Task: estimate the DFT (PBEsol) result for InGa6As2Sb5 [R3m].
Answer: theoretical band gap 0.0 eV

Q: What does r2SCAN+SOC give for B3 AlSb ((111) biaxial strain, ε_∥ = +3%, ε_⊥ = 0)?
A: The hole mass (harmonic mean over directions) is 0.160 m_e, the energy relative to the unstrained cell is 21.27 meV/atom and the mean in-plane stress, positive in tension is 3.622 GPa.
Measurements on unstrained AlSb (zincblende, F-43m) find a hole mass of 0.4 m_e (300 K).

Q: What does DFT (PBE) give for MgZnSe2 [P3m1] (+0.5% uniaxial strain along [1-100])?
A: The static dielectric constant is 9.

Task: estimate the PET-OMat-S+D3(BJ) (machine-learned potential) result for ScAlN2 [Cm].
Answer: volume 10 Å³/atom

Q: What does Stillinger-Weber (force field) give for Hg5Se4Te [I-4m2]?
A: The volume is 29 Å³/atom.

Task: estimate the r2SCAN meta-GGA result for eta-Cu2In [P63/mmc] (at 7.5 GPa).
Answer: volume 14 Å³/atom

Task: estimate the r2SCAN meta-GGA result for Cs4RuPtF12 [P-3m1].
Answer: theoretical band gap 0.0 eV

Q: What does r2SCAN+D4 give for beta-MgCl2?
A: The volume is 22 Å³/atom.
Experimentally, MgCl2 (P-3m1) has a volume of 22.68 Å³/atom (diffraction).

Q: What does DFT (PBE) give for TaW2CN2 [Amm2]?
A: The formation energy is -0.5 eV/atom.

Q: What does revTPSS give for Ca2SnSb [Amm2]?
A: The density of states within about 0.2 eV of the Fermi level is 0.542 states/eV per atom and the mean Fermi velocity is 4.939 10⁵ m/s.

Q: What does PET-OMAD-S (machine-learned potential) give for Cd3Zn3SSe5 [P3m1]?
A: The shear modulus (Hill average) is 19.80 GPa, the Young's modulus (Hill average) is 53.25 GPa, the elastic constant C11 is 82.04 GPa, the elastic constant C12 is 44.94 GPa, the elastic constant C13 is 39.00 GPa and the elastic constant C33 is 105.9 GPa.

Q: What does DFT (PBEsol) give for CoRhAl [P3m1]?
A: The density of states within about 0.2 eV of the Fermi level is 0.879 states/eV per atom, the mean Fermi velocity is 2.990 10⁵ m/s and the spin polarisation near the Fermi level is -38.54 %.

Q: What does DFT (PBE) give for Rb2Bi3 [Fmmm]?
A: The density is 5.936 g/cm³, the mean distance to the nearest neighbour is 3.389 Å, the lattice constant a is 9.101 Å, the lattice constant b is 11.88 Å, the lattice constant c is 16.52 Å and the mean distance from the Bi site to its 2 nearest neighbours is 3.034 Å.

Task: estimate the DFT (PBEsol) result for 4H-SiC [P63mc] (at 6 GPa).
Answer: volume 10 Å³/atom
Measurements on SiC (R3m) at ambient pressure find a volume of 10.36 Å³/atom (diffraction).

Q: What does DFT (PBE) give for Ga5YN6 [P3m1]?
A: The formation energy is -0.5 eV/atom.

Task: estimate the DFT (PBEsol) result for InGaP2 [P3m1].
Answer: mean electron effective mass 0.06 m_e
In the lab, InGaP2 (alloy, F-43m) shows an electron mass of 0.092 m_e (film, optically detected cyclotron resonance).

Q: What does HSE06@PBE give for GeSi3 [P2/m] (+0.5% [100] uniaxial strain)?
A: The theoretical band gap is 0.8 eV.

Task: estimate the HSE06 hybrid DFT result for Sc2GaAlN4 [Pmm2].
Answer: theoretical smallest direct gap 2.980 eV

Task: estimate the SevenNet-l3i5 (machine-learned potential) result for ThCr2B6 [Immm].
Answer: volume 9 Å³/atom
Experimentally, it has a volume of 9.67 Å³/atom (diffraction).

Task: estimate the MACE-MPA-0 (machine-learned potential) result for TaNiSi2 [Pmn21].
Answer: lowest optical phonon at the zone centre (negative if imaginary) 85.91 cm⁻¹

Q: What does PBE+D3(BJ) give for WMoS2Se2 [P3m1]?
A: The lattice constant a is 3.212 Å, the lattice constant c is 12.39 Å, the density is 7.529 g/cm³ and the mean distance to the nearest neighbour is 2.447 Å.

Q: What does DFT (PBEsol) give for InAl7N8 [Cm] (lattice parameters set to GaAl7N8 values)?
A: The mean electron effective mass is 0.33 m_e.

Q: What does PET-OMat-S (machine-learned potential) give for ScGaBN3 [P-3m1]?
A: The formation energy is -0.3 eV/atom.

Q: What does r2SCAN meta-GGA give for FePtNi6 [P4/mmm]?
A: The density of states within about 0.2 eV of the Fermi level is 1.105 states/eV per atom, the spin polarisation near the Fermi level is -70.53 % and the largest spin moment on one atom is 3.317 μB.